DFT-HSE06 run on Hf2ZrTi3N6 in C2/m, +0.8% uniaxial strain along [100] finished: mean density of states in a window of roughly ±0.4 eV centred on EF = 0.316 states/eV per atom, strain energy = 0.818 meV atom⁻¹, uniaxial stress (tension positive) = 2.977 GPa
r2SCAN+D3(BJ)-ATM run on In3Al2Sb2As3 in #160, [1-100] axis strained uniaxially by -1% finished: strain energy = 0.661 meV atom⁻¹, uniaxial stress (tension positive) = -0.769 GPa
DFT-PBEsol run on intermetallic HfZr2Au in #123 finished: softest optical mode frequency at q = 0 (negative if unstable) = 73.09 cm⁻¹
r2SCAN+D3(BJ)-ATM run on ScTaO4 in I-4m2 finished: hole effective mass (harmonic mean over directions) = 1.805 mₑ
DD-RSH-CAM run on MgYNO in #26, using the MgLaNO cell parameters finished: computed band gap Eg = 3.17 eV
CAM-B3LYP+SOC run on yttrium copper sulfide (YCuS2) in #113 finished: volume per atom = 21.0 Å³/atom; vs experimental value: YCuS2 (Pnma): volume = 21.06 Å³/atom (diffraction)
r2SCAN+rVV10 run on Al4BAs5 in #160 finished: average electron effective mass = 0.12 mₑ
HISS run on tantalum niobium vanadium carbide (Ta3NbV2C6) in #156 finished: computed band gap Eg = 0.00 eV
r2SCAN+SOC run on Ge4C in #160, +2% isotropic strain within the (0001) plane finished: mean density of states in a window of roughly ±0.2 eV centred on EF = 0.087 states/eV per atom, strain energy = 8.863 meV atom⁻¹, average in-plane stress (σxx + σyy)/2 (tensile > 0) = 3.720 GPa
DFT-PBEsol run on Mg6SSe2Te3 in #6 finished: volume per atom = 28.8 Å³/atom
DFT-r2SCAN run on Zn6S2TeSe3 in #1 finished: E_f = -0.83 eV/atom
DFT-HSE06 run on intermetallic LaPd4Zn in #216 finished: mean density of states in a window of roughly ±0.2 eV centred on EF = 0.329 states/eV per atom
DFT-HSE06 run on intermetallic Ta2Co3Ru3 in #69 finished: polycrystalline P-wave velocity = 6.007 km s⁻¹, polycrystalline shear wave velocity = 3.297 km s⁻¹, ΘD (elastic) = 465.0 K
r2SCAN+rVV10 run on BiAlSe3 in R3m finished: volume per atom = 25.0 Å³/atom
DFT-r2SCAN run on rhombohedral elemental antimony in #166, +3% (10-10) biaxial strain, out-of-plane dimension fixed finished: softest optical mode frequency at q = 0 (negative if unstable) = 112.3 cm⁻¹
HISS run on Sr3SSe2 in #164 finished: computed band gap Eg = 3.50 eV
DFT-HSE06 run on intermetallic Zr2Cr3Ir in #166 finished: volume per atom = 15.1 Å³/atom
DFT-PBEsol run on ZrTiBSe in P-6m2 finished: electrical resistivity at 300 K = 33.6 μΩ-cm
DFT-r2SCAN run on InAl3P2Sb2 in #8, -2% isotropic strain within the (001) plane finished: softest optical mode frequency at q = 0 (negative if unstable) = 51.56 cm⁻¹
DFT-r2SCAN run on Sc2S3 (scandium sesquisulfide) in #148, pressure: 2 GPa finished: cell length a = 6.368 Å, cell parameter along the c axis = 18.06 Å, density ρ = 2.924 g/cm^3, mean distance to the closest neighbouring atom = 2.529 Å, shortest bond length from S to its first coordination sphere = 2.521 Å, largest S–ligand distance in the first coordination shell = 2.635 Å; vs experimental value: Sc2S3 (orthorhombic, Fddd) at ambient pressure: density = 2.91 g/cm³ (298 K)
RPA@r2SCAN run on Nb2V2CN3 in #156 finished: E_f = -0.82 eV/atom
DFT-PBEsol run on TiSiO4 in C2221 finished: softest optical mode frequency at q = 0 (negative if unstable) = 20.04 cm⁻¹, one-third of the trace of the high-frequency dielectric tensor = 2.598, direction-averaged n(0) = 1.612
DFT (LDA) run on indium gallium fluoride (In2GaF5) in #107 (remark: without LO-TO splitting) finished: highest optical phonon frequency at Γ = 578 cm⁻¹
DFT-PBEsol run on Al3GaC2O2 in #42, [010] axis strained uniaxially by -1.6% finished: softest optical mode frequency at q = 0 (negative if unstable) = 174.9 cm⁻¹